First-principles data

When Cd6Se5Te (Cm) (-0.8% (100) biaxial strain) is calculated with LDA (remark: doubtful: the gap is so narrow that the bands may be inverted), the hole mass (harmonic mean over directions) is 0.118 m_e.
We ran PET-OMAD-S (machine-learned potential) on CaMgZn4As4 (P2/m) (-3.6% (001) biaxial strain) and found that its lowest optical phonon at the zone centre (negative if imaginary) is 66.94 cm⁻¹.
We ran PBE+D3 on La6ZnSnC2 (P4/mmm) and found that its volume is 27.9 Å³/atom.
When Mg14AlSb (P-6m2) (-3.6% biaxial strain in the (10-10) plane, other dimensions held) is calculated with r²SCAN (remark: doubtful), the density of states within about 0.4 eV of the Fermi level is 0.342 states/eV per atom.
We ran MACE-MPA-0 (machine-learned potential) on AuGaO2 (R-3m) and found that its volume is 12.6 Å³/atom.
As measured, unstrained HfMo2 (Fd-3m) has a volume of 17.90 Å³/atom (diffraction). We ran SevenNet-0 (machine-learned potential) on cubic Laves phase HfMo2 (+0.5% strain applied along the [110] axis) and found that its volume is 18.2 Å³/atom.
When a sheet of PbO is calculated with HSE06, the electron affinity is 1.75 eV.
We ran PBE on HfWO5 (Pmn2_1) (under uniaxial strain of -3.6% in the [100] direction, other dimensions fixed) and found that its energy relative to the unstrained cell is 20.20 meV/atom and its uniaxial stress, positive in tension is -12.33 GPa.